First-principles data

Experimentally, Ba2LaRuO6 (P-1) has an ordered moment of 1.96 μB (powder, for Ru, neutron diffraction). According to GGA-PBEsol, rhombohedral Ba2LaRuO6 (R-3) has a max. atomic spin moment ms of 1.887 Bohr magnetons. At the PET-OMat-S (machine-learned potential) level, trigonal ordered CdS0.25Se0.5Te0.25 (P3m1) ((0001) biaxial strain, ε = -1%) shows a strain-induced change in total energy of 1.418 meV per atom and a direction-averaged in-plane stress σip (positive for tension) of -0.755 GPa. At the GGA-PBEsol level, IrCo3GeSi3 (R3) (remark: without LO-TO splitting) shows an ω_max(Γ) of 409 cm-1. According to RPBE, tetragonal Hf2Ge (I4/mcm) ((001) biaxial strain, ε = -1%) has a DOS within ~0.2 eV of EF of 0.383 states/eV per atom. At the GGA-PBE level, tetragonal YLuV2O8 (I-4m2) ((001) biaxial strain, ε = +1%) shows a unit-cell parameter a of 7.170 Å, a unit-cell edge length c of 6.233 Å, a ρ of 5.117 g/cm^3, a nearest-neighbor distance averaged over all atoms of 1.817 Å, a distance from oxygen to the closest atom in its first coordination shell of 1.717 Å and a d_max from O to its first coordination shell of 1.721 Å. At the GGA-PBEsol level, rhombohedral KGeI3 (R3m) shows a computed electronic band gap of 0.41 eV. According to PBE+D3(BJ), In5Ga3Te3Se5 (Cm) (-3% uniaxial strain along [010], other dimensions held) has a nearest-neighbor distance averaged over all atoms of 2.600 Å, a distance from tellurium to the closest atom in its first coordination shell of 2.648 Å and a d_max from Te to its first coordination shell of 2.807 Å. At the PET-OMat-S (machine-learned potential) level, cubic double perovskite Cs2InSbBr6 ((111) biaxial strain, ε∥ = -3%, ε⊥ = 0) shows a strain-induced change in total energy of 7.863 meV per atom and a direction-averaged in-plane stress σip (positive for tension) of -1.129 GPa. According to LDA, tetragonal MnFe2Ni (P4mm) (remark: doubtful) has a DOS within ~0.2 eV of EF of 1.237 states/eV per atom, an average electron speed at the Fermi level of 2.643 10⁵ m/s, a spin polarisation of the electronic states near the Fermi level of 23.01 % and a max. atomic spin moment ms of 2.077 Bohr magnetons. At the GGA-PBE level, cubic ordered Ge0.5Si0.5O2 (F-43m) (lattice fixed to that of HfSiO4) shows a nearest-neighbor distance averaged over all atoms of 1.742 Å and an average nearest-neighbor distance at the 4-coordinate Ge site of 1.860 Å. According to PW91, tetragonal Mn2CuAuIn8 (P422) has a DOS within ~0.4 eV of EF of 0.511 states/eV per atom, a spin polarisation of the electronic states near the Fermi level of 1.72 % and a max. atomic spin moment ms of 3.676 Bohr magnetons. According to PBE+D4, monoclinic Zn4SbB3O10 (Cm) (lattice fixed to that of Cd4SbB3O10) has an electron band mass of 0.96 m₀. According to GGA-PBEsol, monoclinic YInGa4Al2N8 (Pm) (+1.2% uniaxial strain parallel to [100]) has an electron band mass of 0.19 m₀. At the GGA-PBEsol level, cubic Zr3Cu2Zn (Fd-3m) (at 9 GPa) shows a mean atomic volume of 15.8 Å^3/atom. According to r²SCAN, monoclinic Mg4Hg2SeSTe4 (C2) has an electron band mass of 0.16 m₀. According to PBE+D3(BJ), rhombohedral CdPtBr6 (R-3m) has an E_f of -0.64 eV per atom.